DFT results

With rev-vdW-DF2, we obtain for NbWSe3Te (P3m1) (at a (0001) biaxial strain of -1%) a density of states within about 0.4 eV of the Fermi energy of 0.464 states/eV per atom. With DFT (PBEsol), we obtain for Zn2InGaAl2O8 (C2/m) a ρ of 5.628 g/cm^3, a mean NN distance of 1.955 Å, a cell length a of 10.18 Å, a cell length b of 5.826 Å, a c-axis lattice parameter of 5.993 Å and a β (conventional cell) of 124.3 deg. With r2SCAN+D3(BJ)-ATM, we obtain for TiVO4 (P-421m) a net magnetic moment μ of 0.2 μB per atom. With DFT-LDA, we obtain for the (11-20) face of RhCu (P-6m2) (6.7 Å thick film) (remark: doubtful) a maximum atom-resolved spin moment of 0.000 μ_B. With DFT (PBEsol), we obtain for CaPb (P4/mmm) a c-axis resistivity scaling figure of merit (ρ_0λ) of 31.98 10⁻¹⁶ Ω m². With r2SCAN meta-GGA, we obtain for the (001) face of altaite (lead(II) telluride) (19.3 Å thick film) a theoretical minimum direct energy gap of 1.221 eV. As measured, bulk PbTe (rocksalt, Fm-3m) has a smallest direct gap of 0.32 eV (300 K, direct). With DFT (PBEsol), we obtain for manganese monophosphide (Pnma) a ΔH_f of -0.7 eV/atom. In experiments on MnP (Pnma), the formation enthalpy is -0.499 eV/atom (298 K). With DFT (PBEsol), we obtain for a neutral P-on-Si antisite (4-fold site) in Hf3Si3P8 (C2) (28-atom cell, from the pure elements) a formation energy E_f of 0.4 eV. Calculations on an atomically thin sheet of ordered Hf0.75Zr0.25Se2 (C2/m) (1 layer thick) with rev-vdW-DF2 yield a VBM depth below vacuum of 5.7 eV. With SevenNet-l3i5 (machine-learned potential), we obtain for Ni6SiSe2 (I4mm) a cell volume per atom of 13 Å3/atom. Calculations on a thin film exposing the (10-10) face of CrGeTe2 (thickness ≈ 11 Å, indices referred to the ordered cell) with HSE06 hybrid DFT yield a net magnetic moment μ of 1.0 μB per atom. With DFT (PBEsol), we obtain for the (001) surface of Cu2Sb-type MnAlGe (P4/nmm) (11.7 Å film) a γ_surf of 1.5 J m⁻². Calculations on a P-on-Ge substitution (P_Ge) (site 1 of 7) in ordered Sn0.25Ge1.75C (Cm) (substituted fraction x = 1/21) with DFT (PBEsol) yield a substitution energy E_sub of 0.8 eV. With WC, we obtain for hexagonal close-packed aluminium (remark: doubtful) a density of states within about 0.4 eV of the Fermi energy of 0.447 states/eV per atom. Calculations on BaMgMnO3 (C2) with r2SCAN meta-GGA yield a maximum atom-resolved spin moment of 4.362 μ_B. With SevenNet-l3i5+D3(BJ) (machine-learned potential), we obtain for the (100) face of YSc2In2N5 (C2/m) (18.7 Å thick film) a γ_surf of 2.0 J m⁻². Calculations on GaS (R-3m) with r2SCAN meta-GGA yield a theoretical widest DOS gap near the Fermi level E_F of 1.910 eV and a theoretical HOMO-LUMO energy gap ΔE_HL of 1.910 eV. Measurements on GaS (3-layer polytype, R-3m) find a band gap of 2.55 eV (film, room-temperature photoluminescence). Calculations on Fe3Co2Ni (P4/mmm) (at a (001) biaxial strain of -3%) with revPBE yield a density of states within about 0.4 eV of the Fermi energy of 0.957 states/eV per atom, an electron spin polarization in an energy window around E_F of -69.43 % and a maximum atom-resolved spin moment of 2.805 μ_B. Calculations on an Al-on-Co substitution (Al_Co) (next to 2 Co, 5 Cu and 5 Ni) in CoNiCu2 (Cm) (substituted fraction x = 1/6) with r2SCAN+rVV10 yield a density of states within about 0.4 eV of the Fermi energy of 0.655 states/eV per atom, an electron spin polarization in an energy window around E_F of -49.31 %, a total spin magnetic moment of the cell of 11.29 μ_B and a maximum atom-resolved spin moment of 1.959 μ_B. With DFT (PBEsol), we obtain for the (100) surface of Hf2Pd (I4/mmm) (8.2 Å film) a γ_surf of 2.3 J m⁻². With DFT (PBE), we obtain for TaSi4C5 (P3m1) a density of states within about 0.4 eV of the Fermi energy of 0.219 states/eV per atom. With r2SCAN meta-GGA, we obtain for the (11-20) face of ordered AlP0.5As0.5 (P3m1) (11.8 Å thick film) (remark: doubtful: it includes the strain energy of another functional's geometry) a γ_surf of 0.8 J m⁻². With optB88-vdW, we obtain for the (10-10) face of L11 NiCu (5.0 Å thick film) a theoretical energy band gap of 0.0 eV. With DFT-LDA, we obtain for an atomically thin sheet of Bi2PV3C6 (remark: doubtful) a VBM depth below vacuum of 6.1 eV. Calculations on rock-salt NaCl (Fm-3m) with DFT (PBE) (remark: doubtful: it includes the strain energy of another functional's geometry) yield a ΔH_f of -1.9 eV/atom. When NaCl (Fm-3m) is measured, the formation enthalpy is -410.9 kJ/mol (rock salt (B1), 298 K). With r2SCAN meta-GGA, we obtain for a neutral Ti vacancy (V_Ti) in Ti3Se4 (P63/m) (28-atom cell, Se-rich growth conditions) (remark: doubtful: it includes the strain energy of another functional's geometry) a formation energy E_f of -0.7 eV. Calculations on the (100) face of ordered InP0.8As0.2 (I-4m2) (8.5 Å thick film) with revPBE+D3(BJ) yield a VBM depth below vacuum of 5.1 eV. Calculations on the (100) face of LaSn2 (Cmmm) (6.8 Å thick film) with DFT (PBEsol) yield a density of states within about 0.2 eV of the Fermi energy of 0.937 states/eV per atom. With SevenNet-l3i5 (machine-learned potential), we obtain for Hf3TiN4 (Pm-3m) a θ_D^el of 483.2 K. Calculations on Sb substituting for Se in Mo2S3Se (P-3m1) (1 in 6) with DFT-LDA (remark: doubtful) yield a total spin magnetic moment of the cell of 0.492 μ_B and a maximum atom-resolved spin moment of 0.103 μ_B. With r2SCAN meta-GGA, we obtain for a neutral Zn vacancy (V_Zn) (site 3 of 3) in ordered ZnS0.6Te0.4 (C2) (40-atom simulation cell, with respect to the elemental phases) a formation energy E_f of 2.8 eV. With PW91, we obtain for the (101) surface of CoNiSi4 (P4/mmm) (6.2 Å film) a workfunction of 5.0 eV.